formula  symmetry  system  theory  remark  result  experiment
Y2Co6Al3B  P-6m2, #187  -  PBEsol  doubtful  net magnetic moment 0.09 μB/atom  -
CrFePt6  P4/mmm, #123  +0.8% biaxial strain in the (110) plane  r²SCAN  -  density of states within about 0.2 eV of the Fermi level 0.990 states/eV per atom; spin polarisation near the Fermi level 35.55 %; largest spin moment on one atom 3.552 μB; energy relative to the unstrained cell 1.602 meV/atom; mean in-plane stress, positive in tension 2.220 GPa  -
CrMg6  Fm-3m, #225  -  PBEsol  not the ground state; without LO-TO splitting  highest zone-center phonon frequency 323 cm-1  -
Mn5Ga2Sn  I-4m2, #119  -  PBEsol  not the ground state  net magnetic moment 0.00 μB/atom  -
YHfSb  P4/nmm, #129  -  PET-MAD-S 1.6 (machine-learned potential)  -  formation energy -0.87 eV/atom  -
Hf2Ru3Ni4  C2/m, #12  -  PET-OMat-S (machine-learned potential)  -  bulk modulus 203 GPa  -
Mg2Sc2Mn  I4/mmm  -  PBEsol  -  transverse speed of sound in a polycrystal 3.092 km/s; elastic Debye temperature 378.9 K  -
Ta4InC2As  P-6m2, #187  -  MS-B86bl  -  calculated band gap 0.00 eV  -
BaSrYFeO6  F-43m, #216  -  r²SCAN  -  volume 13.4 Å³/atom  -
Ge2ZrSnO6  Pm, #6  -  PBE0@PBE  -  calculated band gap 4.17 eV  -
MgY  Pm-3m  on the lattice of MgLa  LDA  -  density of states within about 0.2 eV of the Fermi level 1.349 states/eV per atom; mean Fermi velocity 2.753 10⁵ m/s; shear modulus (Hill average) 17.06 GPa; Young's modulus (Hill average) 42.97 GPa; elastic constant C11 38.26 GPa; elastic constant C12 25.58 GPa  unstrained MgY (Pm-3m): shear modulus 26.8 GPa (Voigt average from measured stiffnesses), C11 53.3 GPa, C12 36.4 GPa
ScZrNi4Al2  P-6m2, #187  -  HSE06  -  calculated band gap 0.00 eV  -
RuCoNi2Si8  R-3m, #166  at 12 GPa  HSE06  -  calculated band gap 0.00 eV  -
FeCo2Ni9  P4/mmm, #123  at 4 GPa  HSE06  doubtful: the cells may be in different spin or electronic states, so their differences needn't come from the stated change  density of states within about 0.4 eV of the Fermi level 0.274 states/eV per atom; spin polarisation near the Fermi level -20.36 %; largest spin moment on one atom 3.430 μB  -
Nb2Co8NiGa  P3m1, #156  -  PBEsol  -  lattice constant a 4.641 Å; lattice constant c 7.477 Å; density 9.353 g/cm³; mean distance to the nearest neighbour 2.389 Å  -
ScTe  P6_3/mmc, #194  +2% biaxial strain in the (0001) plane  LDA  -  volume 24.0 Å³/atom  unstrained ScTe (P63/mmc): volume 24.71 Å³/atom (293 K, diffraction)